transition-state theory on optB88-vdW//r2SCAN+rVV10 gives the reaction C11H19O2* + H* → Hthd at a full inhibitor layer of 2,2,6,6-tetramethyl-3,5-heptanedione (enol) (bound by Hthd + OH* → C11H19O2* + H2O; 1.4 per nm²) on a-SiO₂ (4.1 OH/nm²) (1.45 nm² supercell) (remark: r2SCAN+rVV10 missed its lab check on layers' densities and losses; one patch of a glass that a learned potential made; the reference surface relaxed to a lower form; the slab has a lower form) an Arrhenius activation energy of the forward reaction at 250 °C of 2.24 eV, a common logarithm of the forward-reaction rate coefficient in s⁻¹ at 250 °C of -8.5, a log10(k_rev/s⁻¹) at 250 °C of 10.3, an E_a for desorption of the gaseous product (Arrhenius, 250 °C) of 1.42 eV and a decadic logarithm of the rate constant for release of the gaseous product from the surface in s⁻¹ at 250 °C of 3.8. r2SCAN+rVV10 predicts that ZrCp(NMe2)3 adsorbed on bare C54-TiSi2(001) (associative (non-dissociative) adsorption at 0.64 nm⁻²) (remark: the thin slab distorts; the surface is metastable, as it has a lower form; at best metastable, as a reacted form is lower in r2SCAN+rVV10) has a distortion energy of the surface on adsorption of 0.88 eV, a deformation energy of the adsorbate of 3.06 eV, an adsorbate-slab interaction energy, excluding deformation energies of -6.42 eV and an E_ads,nl (nonlocal dispersion part of the adsorption energy) of -1.10 eV. DFT-r2SCAN predicts that (111) cleavage through a layer of interstitial H in germanium (Fd3̄m) (H areal density 3.58 nm⁻², i.e. 1 per 2 in-plane primitive cells, uncharged cell, interlayer spacing 2.46 Å at the cut) has an unrelaxed W_sep at large separation of 1.269 J/m^2. transition-state theory on rev-vdW-DF2//r2SCAN+rVV10 gives the reaction Ge-H* + Ge2H6 → Ge-GeH2(GeH3)* + H2 on H/Si₀.₅Ge₀.₅(100)-(2×1) (two H per dimer, one on each atom) (1.22 nm² slab cell, gas phase at 10 Pa) (remark: this method missed its lab check on sticking probabilities; a lower path may exist; one random arrangement of the alloy) a log10 of net reaction events per site per second at 150 °C, disregarding competing reactions of -16.4, a log10 of net reaction events per site per second at 250 °C, disregarding competing reactions of -13.2, a log10 of net reaction events per site per second at 350 °C, disregarding competing reactions of -11.0 and a log10 of net reaction events per site per second at 450 °C, disregarding competing reactions of -9.3. optB88-vdW//rev-vdW-DF2 predicts that TaCp(CO)4 adsorbed on Si-terminated TaSi2(10-12) (remark: the same calculation in rev-vdW-DF2 missed its lab check on binding energies; the surface itself rearranges) has a free energy of adsorption with harmonic vibrational contributions at 200 °C and 10 Pa of 0.35 eV, a free energy of adsorption with harmonic vibrational contributions at 300 °C and 10 Pa of 0.67 eV and a free energy of adsorption with harmonic vibrational contributions at 400 °C and 10 Pa of 0.99 eV. LAK on r2SCAN geometries gives an O atom (bonded to 2 In and 1 Ga; to 3 In and 1 Ga without the defect; 2.34 Å from the defect) at an O vacancy holding two H (charge 0; as two H on metals; the missing O was bonded to 2 In and 1 Ga; nearest metals Ga at 1.8 Å, In at 2.3 Å, Zn at 2.8 Å, In at 2.9 Å and Zn at 3.5 Å) in a-InGaZnO₄ (cooling rate 270 K/ps) (remark: such values missed their lab check; a learned potential made the glass; includes a lasting rearrangement of the glass) a C_Q (e²qQ/h) of ¹⁷O of 4.85 MHz. r2SCAN-D4//ωB97X-D3(BJ) gives the gas-phase dissociative electron attachment e⁻ + iPr-fmd → CH3CHNCHNCH(CH3)2 + CH3⁻ (parent molecule: the neutral radical of the N,N'-diisopropylformamidinato ligand) (remark: not checked against measurements) a reaction threshold energy from thermochemistry at 0 K of 1.25 eV. DFT-PBEsol predicts that the band of the bend of OH bonded to two Al (the higher in wavenumber of 2 such; 21 modes per cell) on hydroxylated α-Al₂O₃(0001) (15.3 bridging OH/nm²) (cell area 1.4 nm²) (remark: such values missed their lab check in r2SCAN+rVV10) has a harmonic freq. (intensity-weighted avg.) of 905 cm⁻¹. detailed balance with unit sticking on rev-vdW-DF2 predicts that HN(CH₃)₂ on the Hf/N-terminated (100) surface of HfN (remark: this method missed its lab check on binding energies; the program warned about an electronic state) has a common logarithm of the desorption rate coefficient k_des in s⁻¹ at 200 °C of 4.8, a common logarithm of the desorption rate coefficient k_des in s⁻¹ at 300 °C of 6.9 and a common logarithm of the desorption rate coefficient k_des in s⁻¹ at 400 °C of 8.3. r2SCAN+rVV10//rev-vdW-DF2 predicts that CH₃CH₂CHC* → CH₃CHCHC* + H* on Ir(211) (remark: the same calculation in rev-vdW-DF2 missed its lab check) has an E_a from the adsorbed reactant of 0.49 eV. optB88-vdW//rev-vdW-DF2 gives the reaction dmbd* → CH3C(CH)C(CH2)CH3* + H* on Ru/Si-terminated CsCl-type RuSi(110) (dmbd: 2,3-dimethylbutadiene) (remark: not checked against measurements) a reaction energy for separately adsorbed reactants and products of 0.44 eV. ωB97X-D3(BJ) predicts that the gas-phase transition state leading from CH₃CH₂SH and cyclic OSiH₂OSiH₂OSiH₂ to CH₃CH₂SSiH₂OSiH₂OSiH₂OH (singlet path; second reactant: a molecular model of a siloxane ring of three Si; surface modeled: silica) has a forming Si–S bond length of 2.41 angstrom and a Mayer's bond order for the nascent silicon-sulfur bond of 0.73. r2SCAN+rVV10 gives N* on β-Si₃N₄(0001) covered with 6.0 NH₂ and 6.0 NH per nm² (adsorbate density 0.67 nm^-2) (remark: not checked against measurements; at best metastable, as a reacted form is lower in r2SCAN+rVV10; a bond of the surface opens) an adsorption energy E_ads (negative = exothermic) of -1.35 eV and an adsorption energy relative to ½ N₂ of 3.45 eV. r2SCAN+rVV10 predicts that the reaction C4H10O3P* → C4H10O2P* + O* at a full inhibitor layer of butylphosphonic acid (bound by BuPO3H2 → PC4H10O3* + ½ H2; 5.4 per nm²) on clean copper (111) surface (1.48 nm² supercell) (remark: other bonds change too) has a P–O separation at the saddle point for the bond that breaks of 2.23 angstrom, a lower limit on the imaginary-mode wavenumber at the TS of 263 cm⁻¹ and a zero-point vibrational energy correction to the reaction barrier of -0.07 eV. RPBE//rev-vdW-DF2 predicts that Ti(C₂H₄)Br₃* → TiBr₃* + C₂H₄* on Al-terminated γ-TiAl(110) (remark: this method puts whole depositions too far uphill; may include the slab's own magnetism) has a reaction energy for separately adsorbed reactants and products of 0.51 eV. DFT-r2SCAN predicts that an O atom (bonded to 1 In and 2 Zn; 3.58 Å from the defect) at an O vacancy (charge 0; the missing O was bonded to 3 In and 1 Zn; nearest metals In at 1.9 Å, In at 2.2 Å, Zn at 2.3 Å, In at 2.3 Å and Zn at 3.2 Å) in amorphous indium gallium zinc oxide with an atomic ratio of In:Ga:Zn = 4:2:3 (remark: not checked against measurements; a learned potential made the glass; it may ionize in a larger cell; with the core hole its sign may differ) has an O 1s binding energy shift in the initial-state approximation, relative to the O mean in the pristine film of -0.50 eV and a defect-induced initial-state shift in the O 1s binding energy of the same atom of 0.09 eV. Experiment gives Cu3SbSe4 (I-42m) a = 5.654 Å. DFT-r2SCAN predicts that Cu₃SbSe₄ (I4̄2m) has an a of 5.664 angstrom and a c-axis lattice parameter of 11.289 angstrom. r2SCAN+rVV10 gives the etch step (*Si)3SiH + I(g) → (*Si)3Si• + HI(g) (I• taking H) on Si(111) surface with each topmost Si atom bonded to one H atom (1.15 nm² surface cell) (remark: its k-points omit Γ, so the gap may be too wide) a vacuum-referenced highest occupied eigenvalue of the slab prior to the step of -5.05 eV, a slab LUMO energy vs. vacuum before the reaction step of -3.62 eV, a vacuum-aligned highest occupied level of the product slab, free of gaseous products of -5.06 eV and an E_LUMO − E_vac of the slab (after the step, any gaseous product desorbed) of -3.94 eV. r2SCAN + SOC gives δ-Ni₂Al₃ (remark: not checked against measurements) a total Fermi surface area, summed over both spins of 21.4 Å⁻², a mean Fermi velocity v_F of 8.37 ×10⁵ m/s and a g(E_F), electronic density of states per atom at the Fermi level of 0.237 states/(eV atom). ωB97X-D3(BJ) gives an intermediate of the gas-phase ligand exchange HfCl4 + AlH(CH3)2 → HfHCl3 + Al(CH3)2Cl (singlet, with both the old and the new bonds) a distance between the Al and Cl atoms that become bonded in the reaction of 2.24 angstrom and an Al–Cl Mayer BO (bond made in the reaction) of 0.73. LAK gives Li5Ni3N3 (P-62m) (remark: not checked against measurements) a (ρ₀λ)_a, constant mean free path of 235 ×10⁻¹⁶ Ω m², a c-axis ρ₀λ figure of merit in the constant-mean-free-path approximation of 3.97 ×10⁻¹⁶ Ω m² and a directionally averaged resistivity–mean free path product, constant-λ approximation of 11.5 ×10⁻¹⁶ Ω m². HSE06 on r2SCAN+rVV10 geometries gives nonpolar layered hexagonal AlN in which the layers are held flat and scandium substitutes for 25% of all cations while occupying only alternate basal layers (no applied stress or strain, modeled with an Al₃₆Sc₁₂N₄₈ cell) (remark: not checked against measurements) a total energy relative to the wurtzite structure of 125.5 meV per formula unit. RPBE//r2SCAN+rVV10 gives the reaction BuSH → C4H9S* + H* (BuSH = butanethiol) on clean molybdenum (110) surface (1.12 nm² supercell) (remark: not checked against measurements) a ΔE, separated reactants → adsorbed products of -2.24 eV. DFT-PBEsol predicts that HfO₂ (polar orthorhombic Pca2₁) doped with Ba on 3.12% of the cation sublattice and charge-balanced by vacancies on 1.56% of O sites ((001) film with ε_xx = ε_yy = +2% in the film plane, one Hf₃₁BaO₆₃ SQS supercell, homogeneous reversal, former spacer layers carrying the polarization afterwards and former polar layers acting as spacers) (remark: not checked against measurements) has a switching barrier E_b of 21.1 meV per formula unit, a relative energy of the reversed state (initial state = 0, dopants not redistributed) of 17.4 meV per formula unit and a c-axis spontaneous polarization, half the polarization change on switching of 42.1 μC/cm². PBEsol on r2SCAN geometries gives an extra Na atom in amorphous TaN (relaxed from the largest voids, mean over sites) (remark: the same calculation in r2SCAN missed its lab check; a learned potential made the glass; single hops understate the barrier to diffusion) a minimum single-hop barrier of 2.04 eV and a saddle-point solution energy of the lowest-barrier hop vs. bulk Na of 2.67 eV. DFT-r2SCAN gives an aluminum vacancy in Al₃Ir (P6₃/mmc) (remark: this method missed its lab check on diffusion in compounds; the crystal distorts easily, so it may depend on the cell) an E_m in the basal plane of 0.03 eV and a migration barrier along c of 0.67 eV. DFT-r2SCAN gives a Zn atom (bonded to 4 O; to 3 O without the defect; 3.88 Å from the defect) at an O vacancy holding one H (charge +1; as H on metal; the missing O was bonded to 4 Zn; nearest metals Zn at 2.0 Å, Zn at 2.0 Å, Zn at 2.0 Å, Zn at 3.0 Å and Zn at 3.4 Å) in amorphous indium gallium zinc oxide with an atomic ratio of In:Ga:Zn = 1:1:4 (remark: not checked against measurements; a learned potential made the glass; without the cell's charged background, about 0.2 eV higher per unit of positive charge; with the core hole its sign may differ) a Zn 1s binding energy shift in the initial-state approximation, relative to the Zn mean in the pristine film of 0.60 eV and a defect-induced initial-state shift in the Zn 1s binding energy of the same atom of -0.52 eV. HSE06-D3//r2SCAN+rVV10 predicts that InEt3 adsorbed on bare wurtzite ZnO(10-10) (associative (non-dissociative) adsorption at 0.75 nm⁻²) (remark: not checked against measurements; partly dissociated, with a bond stretched by over 18%; at best metastable, as a reacted form is lower in r2SCAN+rVV10) has an adsorption energy E_ads (negative = exothermic) of -2.28 eV. r2SCAN-D4//ωB97X-D3(BJ) predicts that the gas-phase ion-pair formation e⁻ + TaH4 → TaH3⁺ + H⁻ + e⁻ (remark: not checked against measurements) has a reaction threshold energy from thermochemistry at 0 K of 10.08 eV. dielectric-dependent range-separated hybrid r2SCAN predicts that substitutional defect Nb_W in an unsupported 2H-WTe₂ sheet one monolayer thick (remark: depends on the cell's size; such values missed their lab check) has an E(0/−) - E_VBM of 0.66 eV, an E_CBM - E(0/−) of 1.24 eV and an ε(0/-1) vs. vacuum of -4.54 eV. HSE06 ΔSCF on r2SCAN+rVV10 geometries gives a surface O atom (bonded to 2 H and Zr; donating an H bond to O; 0.9 Å above the adsorbate-free surface's top heavy atom) beside reacted BuPO3H2 (split into C4H10O3P (on Zr) and H (on O)) on hydroxylated monoclinic ZrO2(-111), with 4.5 bridging OH per nm² (coverage 0.75 per nm²) (remark: its lab check passed, but had no case like this; other products may be lower) an O 1s BE (vs. E_vac of the adsorbate-free surface, one-point calibration to experiment) of 537.97 eV and a ΔE_B(O 1s) relative to the substrate line of 3.34 eV. r2SCAN-D4//ωB97X-D3(BJ) gives the capture of a free electron by vapor-phase Cr(OH)₂ with dissociation to Cr(OH)⁻ + OH (remark: not checked against measurements) a reaction threshold energy from thermochemistry at 0 K of 3.52 eV.